Computed values

Compound  Functional  Stiffness matrix element C33 [GPa]  Stiffness matrix element C44 [GPa]  Stiffness matrix element C66 [GPa]  experiment
rutile-type manganous fluoride  MS2  163  26.2  67.8  C33 = 169.1 GPa (single crystal, 200 K, ultrasonic velocity), C44 = 30.9 GPa (295 K, average of earlier room-temperature measurements), C66 = 69.7 GPa (295 K, average of earlier room-temperature measurements)